{"formula": "SnPd2Mn", "sg": "No. 225", "experiment": "ordered moment 4.23 μB (for Mn, magnetic and neutron diffraction study)", "xc": "r2SCAN+rVV10", "density of states within about 0.2 eV of the Fermi level [states/eV per atom]": 0.373, "mean Fermi velocity [10⁵ m/s]": 8.411, "spin polarisation near the Fermi level [%]": -9.72, "largest spin moment on one atom [μB]": 4.270}
{"formula": "InAgMg2Se4", "sg": "No. 121", "case": "under an applied pressure of 2 GPa", "xc": "PET-OMat-S+D3(BJ) (machine-learned potential)", "volume [Å³ per atom]": 25.8}
{"formula": "In3AlP3As", "sg": "Pmm2", "xc": "HSE06 hybrid DFT", "volume [Å³ per atom]": 24.9}
{"formula": "BaMg2P2", "sg": "I4/mmm", "xc": "B1WC", "calculated band gap [eV]": 1.43}
{"formula": "B1 InP", "case": "(110) plane strained biaxially by +1%", "xc": "GFN1-xTB (tight binding)", "energy relative to the unstrained cell [meV/atom]": 2.392, "mean in-plane stress, positive in tension [GPa]": 1.767}
{"formula": "Ni5Zr", "sg": "No. 65", "xc": "r2SCAN+rVV10", "density of states within about 0.2 eV of the Fermi level [states/eV per atom]": 0.977}
{"formula": "Sn3NO4F3", "sg": "No. 146", "xc": "r2SCAN meta-GGA", "static dielectric constant": 13.5}
{"formula": "Zn5S3Te2", "sg": "Imm2", "xc": "DFT (PBEsol)", "remark": "without LO-TO splitting", "highest zone-center phonon [cm⁻¹]": 331}